First-principles data

Q: What does r2SCAN+rVV10 give for Bi replacing As in As2 Ge2 Te5 (space group P-3m1) (substituted fraction x = 1/8)?
A: The substitution energy is -0.48 eV.

Task: estimate the MACE-MPA-0 (machine-learned potential) result for a (100) slab of Hf1 Ni1 Ru1 Si2 (space group I-4m2) (slab thickness = 7.6 Å).
Answer: surface energy 2.06 J/m2

Q: What does DFT (r2SCAN) give for the (010) surface of LiMgInO3 (space group Imm2) (8.6 Å film)?
A: The ionization potential is 5.61 eV.

Task: estimate the DFT (r2SCAN) result for Tl replacing In (site 1 of 4) in Al1 Ga1 In4 Sb6 (space group C2) (substituted fraction x = 1/12) (remark: doubtful: the cells may differ in a second way, such as a distortion that only some of them made, so their differences needn't come from the stated change).
Answer: lattice constant a 8.147 Å, lattice constant b 24.35 Å, lattice constant c 3.200 Å and change in volume per atom 0.513 %

Q: What does DFT (r2SCAN) give for a neutral Sc-on-La antisite in Al4 La1 Sc1 (space group C2/m) (supercell of 36 atoms)?
A: The mean outward shift of the defect site's first shell of neighbours is -0.065 Å and the largest shift of a host atom is 0.082 Å.

Q: What does hybrid DFT (HSE06) give for a (100) slab of Se3 Sn3 Te1 (space group P2_1/m) (slab thickness = 8.8 Å) (remark: doubtful: it includes the strain energy of another functional's geometry)?
A: The surface energy is 0.09 J/m2.

Q: What does HISS+SOC give for BaTa2O6 (space group C2/m)?
A: The theoretical band gap is 6.39 eV.
Measurements on BaTa2O6 (orthorhombic) find a band gap of 4.1 eV.

Q: What does BEEF-vdW give for a neutral missing Y atom in Ga1 Ir3 Y2 (space group P6_3/mmc) (36 atoms per supercell, pure elements as reference) (remark: doubtful: it includes the strain energy of another functional's geometry)?
A: The formation energy is 3.12 eV.

Q: What does hybrid DFT (HSE06) give for La1 Rb1 S2 (space group R-3m)?
A: The theoretical band gap is 3.52 eV.
In experiments on La1 Rb1 S2 (R-3m), the band gap is 3.84 eV (doped, band edge in photoluminescence excitation).

Q: What does HSE12s give for a (11-20) slab of F6 Li1 Sr1 Zn1 (space group P312) (slab thickness = 5.1 Å)?
A: The density of states within about 0.2 eV of the Fermi level is 0.669 states/eV per atom.

Task: estimate the DFT (r2SCAN) result for a (110) slab of Cs2 Ni1 Rh2 S4 (space group Fmmm) (slab thickness = 5.1 Å) (remark: doubtful).
Answer: surface energy 0.74 J/m2

Task: estimate the SevenNet-l3i5 (machine-learned potential) result for a neutral missing Zr atom in Co2 Hf2 In5 Zr2 (space group P2/m) (33 atoms per supercell, pure elements as reference).
Answer: formation energy 1.96 eV